* TiCoAgCu (space group P4mm, tetragonal), under 8 GPa pressure: OFR2 volume 12.9 Å³/atom
* Mg2HfTiN4 (space group P2/m, monoclinic), under uniaxial strain of +1% in the [001] direction: PBEsol volume 10.5 Å³/atom
* CsAgCl2 (space group P4/nmm, tetragonal): r2SCAN volume 31.6 Å³/atom [observed: CsAgCl2 (Cmcm): volume = 29.84 Å³/atom (diffraction)]
* AgAl3As2Te2 (space group P-4m2): B3PW91 calculated band gap 1.99 eV